Formula  Space group  Case  Method  Remark  Result  observed
Ga3AlSb4  P3m1  -  PET-OMAD-S (machine-learned potential)  -  volume per atom 28.7 Å³ per atom  -
tetragonal Al5Cu4Fe  P4/mmm, No. 123  ruthenium incorporated on the iron sublattice, substitution level 1/4  DFT-r2SCAN  -  substitutional energy -1.25 eV  -
orthorhombic B2Co3Fe  Fmm2, No. 42  -  PET-OMat-S (machine-learned potential)  -  VRH shear modulus G 118.8 GPa; Hill-averaged Young's modulus 307.9 GPa; Poisson's ratio νH in the Hill approximation 0.295; isotropic aggregate VP 7.136 km/s; transverse acoustic velocity vT in polycrystalline form 3.845 km/s; Debye characteristic temperature from elastic data 620.1 K  -
tetragonal BiO2TeY  I4mm, No. 107  neutral yttrium interstitial, 25-atom cell, chemical potentials of the pure elements  DFT (LDA)  doubtful  E_f -0.04 eV  -
B11 AgZr(100) surface  P4/nmm, No. 129  8.6-Å-thick slab  DFT (LDA)  -  calculated VBM–CBM gap 0.00 eV  -
CuAu-type GaInP2  -  neutral indium vacancy, 32-atom simulation cell  DFT-PBE  doubtful: the moment doesn't fit the electron count, so bands are partly filled on this k-mesh  total magnetic moment per cell 0.778 μ_B; highest spin moment of any atom 0.081 μ_B  -
monoclinic AlTaO4 (aluminum tantalate)  P2/c, No. 13  (001) surface, 4.9-Å-thick slab  CHGNet 0.3.0+D3(BJ) (machine-learned potential)  -  surface formation energy 1.28 J/m2  -
Ge3Si3N8  P-6  neutral N-on-Ge antisite, 28-atom cell, from the pure elements  DFT-PBE  doubtful: it includes the strain energy of another functional's geometry  E_f 6.89 eV  -
zinc-blende CuCl  F-43m  -  DFT-HSE06  -  calculated VBM–CBM gap 2.40 eV  band gap 3.3 eV (approximate)
rhombohedral Ge9Sn  R3m, No. 160  neutral germanium vacancy (site 4 of 9), 30-atom simulation cell  GFN1-xTB (tight binding)  -  density of states within about 0.4 eV of the Fermi energy 0.304 states/eV per atom  -
cubic NaI (sodium iodide)  Fm-3m, No. 225  (001) surface, 12.8-Å-thick slab  DFT-r2SCAN  -  surface formation energy 0.13 J/m2  -
CsAuO  Cmcm  (100) surface, 8.7 Å film  DFT-r2SCAN  -  VBM depth below vacuum 2.99 eV  -
orthorhombic Bi2Se3  Pnma  sheet, 1 layer  optB88-vdW  -  calculated VBM–CBM gap 1.26 eV  Bi2Se3 (tetradymite-type, 6 quintuple layers, R-3m): optical gap 0.5 eV (few layers, film, 6 layers, optical absorption)
zinc-blende AlAs  F-43m  neutral Li interstitial, 32-atom cell, As-rich  PW91  doubtful: it includes the strain energy of another functional's geometry  E_f 0.50 eV  -
GaAl  Pm  -  DFT-PBEsol  -  volume per atom 16.7 Å³ per atom  -
Ba3Zr2SnO9  Cmmm  -  DFT-PBE  doubtful  electron effective mass 0.76 m_0  -
bütschliite C2CaK2O6  -  neutral carbon vacancy, 33-atom cell, chemical potentials of the pure elements  DFT-PBE  -  E_f 7.82 eV  -
stannite copper manganese tin sulfide  -  -  PW91  -  density of states within about 0.4 eV of the Fermi energy 0.137 states/eV per atom; spin polarization near the Fermi level 11.07 %; highest spin moment of any atom 4.267 μ_B  ordered moment 4.28 μB (single crystal, for Mn, 2 K, single-crystal neutron diffraction)
hexagonal PbTl3(0001) surface  P63/mmc, No. 194  8.4-Å-thick slab  DFT (LDA)  doubtful  density of states within about 0.2 eV of the Fermi energy 0.424 states/eV per atom  -
tetragonal MoNTi  I-4m2, No. 119  -  optB88-vdW  -  calculated VBM–CBM gap 0.00 eV  -
tetragonal Cu9NiPt2  P4/mmm, No. 123  -  DFT (LDA)  doubtful  density of states within about 0.4 eV of the Fermi energy 0.447 states/eV per atom  -
tetragonal Br4Cl4Li6V  I4/mmm, No. 139  -  DFT-PBE  doubtful: it includes the strain energy of another functional's geometry  E_mix (ref. Li6VCl8 and Li6VBr8, both Fm-3m) 12.48 meV atom⁻¹  -
rhombohedral Li2O6SbTa(11-20) surface  R-3, No. 148  5.2-Å-thick slab  DFT-PBEsol  -  electron affinity χ 4.09 eV  -
tetragonal Al2HgS4  I41/amd, No. 141  thallium incorporated on the mercury sublattice, substitution level 1/4  MS2  doubtful  calculated maximum bandgap in the neighbourhood of the Fermi energy 0.724 eV  -
monoclinic Al2Ga3InN6  C2/m, No. 12  -  r2SCAN+D3(BJ)  -  isotropic aggregate VP 8.143 km/s; transverse acoustic velocity vT in polycrystalline form 4.742 km/s; Debye characteristic temperature from elastic data 739.5 K  -
GeAs (germanium arsenide)  -  2D sheet  DFT-r2SCAN  -  calculated maximum bandgap in the neighbourhood of the Fermi energy 1.831 eV; calculated gap between the highest occupied and lowest unoccupied levels 1.831 eV  -
In2Al2N3As  Cm  (010) surface, 3.5 Å film  PET-MAD-S 1.6+D3(BJ) (machine-learned potential)  -  surface formation energy 0.74 J/m2  -
In2O3  R3m  Ce substituting for In (5-fold site), 1 in 14  r2SCAN+rVV10  -  substitutional energy -3.73 eV  -
rutile germania(100) surface  P42/mnm, No. 136  13.3-Å-thick slab  PBE+D3  -  VBM depth below vacuum 8.31 eV  -
tetragonal CoFe2O3(001) surface  I4/mmm, No. 139  12.6-Å-thick slab  DFT-PBEsol  -  highest spin moment of any atom 3.639 μ_B  -
tetragonal InN2P2Y3  P4/mmm, No. 123  -  DFT-r2SCAN  -  volume per atom 18.7 Å³ per atom  -
Pd (palladium)  -  -  DFT-r2SCAN  -  isotropic aggregate VP 4.486 km/s; transverse acoustic velocity vT in polycrystalline form 1.793 km/s; Debye characteristic temperature from elastic data 245.3 K  longitudinal speed of sound 4.68 km/s, transverse speed of sound 2.005 km/s (cubic, 0 K), Debye temperature 267 K